DFT results

| compound | symmetry | case | theory | V/N [Å3/atom] | experiment |
|---|---|---|---|---|---|
| silver nitrate (AgNO3) | R3c, no. 161 | - | r2SCAN | 12.6 | AgNO3 (Pbca): volume 12.97 Å³/atom (diffraction) |
| CaCu6O8 | Fm-3m, no. 225 | - | r2SCAN | 12.8 | - |
| Rb2ZrBr6 | Fm-3m, no. 225 | - | r²SCAN+rVV10 | 33.1 | - |
| Pt2RhSi | P4/mmm, no. 123 | spin-restricted | r2SCAN | 14.1 | - |
| LaAuO | P4/nmm | - | PBE | 21.0 | - |
| NaI·H2O | Pmma, no. 51 | - | r²SCAN+rVV10 | 18.3 | - |
| Li6CoAl3 | P4mm, no. 99 | - | PBE | 16.2 | - |
| CsTl4Cl5 | R-3m, no. 166 | - | r2SCAN | 34.7 | - |